First-principles data

With PBEsol, we obtain for Au4 Ba5 in No. 64 a volume of 34 Å³ per atom.
With r2SCAN, we obtain for Ce2 O6 Th1 in No. 71 a volume of 14 Å³ per atom.
With rev-vdW-DF2, we obtain for Bi2 Se4 Sn1 in No. 166 a volume of 29 Å³ per atom.
Calculations on Ba2 N3 Nb1 in No. 15 with r2SCAN yield a volume of 20 Å³ per atom.
With r2SCAN, we obtain for alpha-ZnSO₄ a volume of 11 Å³ per atom. Experimentally, ZnSO4 (Pnma) has a volume of 11.48 Å³/atom (diffraction).
With HSE06, we obtain for Al1 In1 S2 Se1 in No. 36 a volume of 26 Å³ per atom.
Calculations on Y2SnSe in I41/amd with r2SCAN+rVV10 yield a volume of 27 Å³ per atom.
With r2SCAN, we obtain for Co4Zn in I4/m a volume of 11 Å³ per atom.
Calculations on Ca1 Nb4 O10 in No. 1 with r2SCAN yield a volume of 12 Å³ per atom.
With r2SCAN+rVV10, we obtain for Al1 Ho2 S1 in No. 63 a volume of 22 Å³ per atom.
Calculations on Li2 Mg1 O4 Ti1 in No. 119 with r2SCAN+rVV10 yield a volume of 9 Å³ per atom.
Calculations on Rb2 S1 in No. 62 with vdW-DF-cx yield a volume of 34 Å³ per atom. As measured, Rb2 S1 (Fm-3m) has a volume of 37.31 Å³/atom (diffraction).
With r2SCAN, we obtain for Ca2 O4 Zr1 in No. 55 a volume of 13 Å³ per atom.
With r2SCAN, we obtain for Hf2B3 in Cmcm a volume of 11 Å³ per atom.
With r2SCAN+D4, we obtain for Al1 Ge1 Te3 in No. 148 a volume of 30 Å³ per atom.
Calculations on Au3 Rh2 Y3 in No. 189 with r2SCAN yield a volume of 21 Å³ per atom.
Calculations on wurtzite LiBr with r2SCAN yield a volume of 25 Å³ per atom. Experimentally, LiBr (Fm-3m) has a volume of 20.81 Å³/atom (diffraction).
With r2SCAN, we obtain for La4 Pt3 Zn1 in No. 25 a volume of 26 Å³ per atom.
Calculations on inverse perovskite Sc₃InN with r2SCAN yield a volume of 18 Å³ per atom. As measured, Sc3InN (Pm-3m) has a volume of 17.60 Å³/atom (diffraction).
Calculations on ordered VW₀.₅Mo₀.₅ in No. 225 with r2SCAN yield a volume of 14 Å³ per atom.
Calculations on Mg3 O4 Sc1 in No. 65 with r2SCAN yield a volume of 10 Å³ per atom.
With r2SCAN, we obtain for Au1 Rh2 Zr1 in No. 123 a volume of 16 Å³ per atom.
Calculations on Ag1 F8 La1 Sr2 in No. 139 with r2SCAN yield a volume of 16 Å³ per atom.
With r2SCAN, we obtain for S6 Sc3 Tm2 in No. 12 a volume of 20 Å³ per atom.
Calculations on beta-LiAl in Fd-3m with r2SCAN yield a volume of 16 Å³ per atom.
Calculations on Bi1 Sb1 Te3 in No. 160 with r2SCAN+rVV10 yield a volume of 34 Å³ per atom.
With HSE06, we obtain for K2HgSnTe4 in I-42m a volume of 36 Å³ per atom.
With r2SCAN+U, we obtain for LaCuO3 in Pm-3m a volume of 11 Å³ per atom. When LaCuO3 (P4/mmm) is measured, the volume is 11.59 Å³/atom (diffraction).
With r2SCAN, we obtain for GaOF in Pmn21 a volume of 11 Å³ per atom.
Calculations on Cs1 Hg1 Pr1 Se3 in No. 63 with HSEsol yield a volume of 32 Å³ per atom. Experiment gives it a volume of 31.99 Å³/atom (153 K, diffraction).
Calculations on CdSnO3 in Pnma with r2SCAN+rVV10 yield a volume of 12 Å³ per atom.
With r2SCAN, we obtain for Ga2 La2 Si3 in No. 12 a volume of 23 Å³ per atom.